Simulation summary

At the r²SCAN ΔSCF level, the O atom (of those within 4 Å) whose 1s level changes most at an O vacancy holding two H (charge 0) in a-InGaZnO (In:Ga:Zn = 5:1:6) (remark: not checked against measurements; a learned potential made the glass; some sites include a lasting rearrangement of the glass) shows a site-averaged O 1s CLS (4 sites, site BE minus mean O BE in the defect-free film) of -0.23 eV, an O 1s chemical shift with respect to the average O 1s binding energy in the defect-free film, lowest of 4 sites of -0.47 eV, a ΔBE(O 1s) relative to the O mean in the defect-free film (max of 4 sites) of 0.03 eV and a dispersion (1 s.d.) of oxygen 1s core-level shifts among 4 sites of 0.24 eV.
According to r²SCAN+rVV10 on rescaled rev-vdW-DF2 geometries, subsurface interstitial Si under the Al-terminated θ-CuAl2(001) surface (1.4 Si atoms/nm², most stable site 2.15 to 4.3 Å deep) (remark: the same calculation in rev-vdW-DF2 missed its lab check on pure metals; a whole plane shifted sideways, so it may depend on the slab's size; metastable, as a structure with a displaced host atom lies lower) has an absorption energy (Si taken from solid Si, negative if exothermic) of 2.14 eV and a relative energy (on-surface silicon taken as zero) of 2.10 eV.
At the rev-vdW-DF2 level, Ti3O5 [C2/m] shows a mean atomic volume of 10.8 Å^3/atom. When Ti3O5 (C2/m) is measured, the volume is 10.93 Å³/atom (diffraction).
According to HSE06 on r²SCAN+rVV10 geometries, polar orthorhombic (Pca21) HfO2 with C on 3.12% of the cation sites (stress-free, one quasi-random Hf31CO64 cell, uniform polarization reversal with the polar and spacer layers swapping roles) (remark: not checked against measurements; may be too low, as this method's own top may lie elsewhere) has an activation barrier for ferroelectric switching of 64.2 meV per formula unit.